formula & space group & system & method & remark & result & lab value \\
\hline
Na$_2$IrF$_6$ (disodium hexafluoroiridate) & P$\bar{3}$1m & - & r²SCAN+rVV10 & - & volume 12.9 Å³/atom & - \\
GaAl3SbAs3 & P3m1 & +2.4% biaxial strain in the (0001) plane, other dimensions held & DFT-HSE06 & - & computed band gap 0.53 eV & - \\
ZrCoNiCu & Pmmm & - & DFT-PBEsol & - & lowest optical phonon at the zone centre (negative if imaginary) 149.5 cm⁻¹ & - \\
Pd$_6$AuAg & P4/mmm & - & DFT-PBEsol & - & shear modulus (Hill average) 58.67 GPa; Young's modulus (Hill average) 159.5 GPa; elastic constant C11 234.9 GPa; elastic constant C12 165.2 GPa; elastic constant C13 166.4 GPa; elastic constant C33 234.4 GPa & - \\
CeNiSi & P6$_3$/mmc & - & DFT-r2SCAN & - & elastic constant C44 43.32 GPa; Poisson's ratio (Hill average) 0.339; longitudinal speed of sound in a polycrystal 4.895 km/s; transverse speed of sound in a polycrystal 2.417 km/s; elastic Debye temperature 305.0 K & - \\
CuNi3Au3In3 & P3m1 & - & DFT-r2SCAN & - & density of states within about 0.2 eV of the Fermi level 0.442 states/eV per atom & - \\
CeCoSb$_2$ & P4/nmm & under biaxial strain of +1.6% in the (110) plane, other dimensions fixed & DFT-PBEsol & - & mean distance to the nearest neighbour 2.817 Å; shortest distance from Co to its first shell of neighbours 2.557 Å; longest distance from Co to its first shell of neighbours 2.557 Å & - \\
In2SeS & R3m & - & HSE06@PBE & - & computed smallest direct gap 1.233 eV & - \\
VPt$_3$S$_3$Se$_5$ & P3m1 & - & r²SCAN+D3(BJ) & - & formation energy -0.54 eV/atom & - \\
Y2CN2O2 & P63/mmc & - & MACE-MPA-0 (machine-learned potential) & - & formation energy -2.29 eV/atom & - \\
cubic Mn$_3$Ga & Fm$\bar{3}$m & under biaxial strain of +3% in the (111) plane, other dimensions fixed & DFT-r2SCAN & - & density of states within about 0.2 eV of the Fermi level 0.551 states/eV per atom; mean Fermi velocity 4.293 10⁵ m/s; spin polarisation near the Fermi level -5.98 %; largest spin moment on one atom 3.785 μB & unstrained Mn3Ga (I4/mmm): ordered moment = 2 μB (powder, for Mn, neutron diffraction) \\
U$_4$ReOsAl$_6$ & P$\bar{3}$m1 & uniaxially strained by +1.5% along [0001] & DFT-r2SCAN & - & density of states within about 0.4 eV of the Fermi level 0.845 states/eV per atom; spin polarisation near the Fermi level 59.94 %; largest spin moment on one atom 2.377 μB & - \\
Rh$_4$InAl$_3$ & P4/mmm & - & PET-OMAD-S (machine-learned potential) & - & shear modulus (Hill average) 76.20 GPa; Young's modulus (Hill average) 201.1 GPa; elastic constant C11 297.6 GPa; elastic constant C12 99.78 GPa; elastic constant C13 161.6 GPa; elastic constant C33 233.5 GPa & - \\
LiCd$_2$AlSe$_4$ & I$\bar{4}$ & - & SCAN+rVV10 & - & computed smallest direct gap 2.092 eV & - \\
PtIr2NiGe4 & Pm & - & PET-OMat-S (machine-learned potential) & - & volume 15.8 Å³/atom & - \\
C8H12O4 & P-1 & at 6 GPa & rVV10 & without LO-TO splitting & highest zone-center phonon frequency 3448 cm-1 & - \\
RbIBr$_6$ & R$\bar{3}$m & - & DFT (LDA) & doubtful & mean electron effective mass 0.18 m_e & - \\
RuYF6 & R-3m & on the lattice of RuAuF6 & DFT-HSE06 & - & largest spin moment on one atom 0.879 μB & - \\
Nb$_3$Mo$_2$Cu & P4/mmm & - & PET-OMat-S (machine-learned potential) & - & elastic constant C44 43.78 GPa; Poisson's ratio (Hill average) 0.361; longitudinal speed of sound in a polycrystal 5.441 km/s; transverse speed of sound in a polycrystal 2.536 km/s; elastic Debye temperature 334.2 K & - \\
Ga$_4$As$_3$Sb & P$\bar{4}$m2 & - & DFT-r2SCAN & - & volume 24.2 Å³/atom & - \\
GeC (germanium carbide) & P3m1 & P = 6 GPa & DFT-HSE06 & - & volume 11.5 Å³/atom & - \\
MgFePd$_6$ & Cmmm & - & PET-OMat-S (machine-learned potential) & - & volume 15.1 Å³/atom & - \\
H2CoO2 & P-3m1 & - & DFT-HSE06 & doubtful: the run may have ended in a false, metastable or unconverged electronic or spin state & computed band gap 0.00 eV & - \\
Li$_2$Sn$_3$GeTe$_6$ & C2/m & - & DFT-PBEsol & - & volume 26.9 Å³/atom & - \\
Be$_2$PN$_3$ & Cmc2$_1$ & - & DFT-PBEsol & - & hole mass (harmonic mean over directions) 0.967 m_e & - \\
Hf$_5$Al$_2$C$_3$ & R$\bar{3}$m & - & MACE-MPA-0 (machine-learned potential) & - & elastic constant C44 104.4 GPa; Poisson's ratio (Hill average) 0.229; longitudinal speed of sound in a polycrystal 5.453 km/s; transverse speed of sound in a polycrystal 3.232 km/s; elastic Debye temperature 424.6 K & - \\
Ge6SSe3Te2 & P3m1 & +3% biaxial strain in the (0001) plane & DFT-PBEsol & - & energy relative to the unstrained cell 12.93 meV/atom; mean in-plane stress, positive in tension 3.055 GPa & - \\
ZnSnSCl$_2$ & Cmcm & uniaxially strained by -0.8% along [001] & r²SCAN+rVV10 & - & volume 22.3 Å³/atom & - \\
Ti3Ni2AgAl15 & Cm & - & DFT (LDA) & - & density of states within about 0.4 eV of the Fermi level 0.521 states/eV per atom & - \\
MnRe2O8 & P-3m1 & - & r²SCAN+rVV10 & not the ground state & volume 15.8 Å³/atom & - \\
CuZr$_2$Sb$_3$ & P$\bar{4}$m2 & - & r²SCAN+SOC & - & volume 22.2 Å³/atom & volume = 22.51 Å³/atom (diffraction) \\
dinickel orthosilicate spinel & - & - & DFT-HSE06 & - & largest spin moment on one atom 1.713 μB & Ni2SiO4 (Pnma): ordered moment = 2.03 μB (for Ni, 2 K, neutron powder diffraction) \\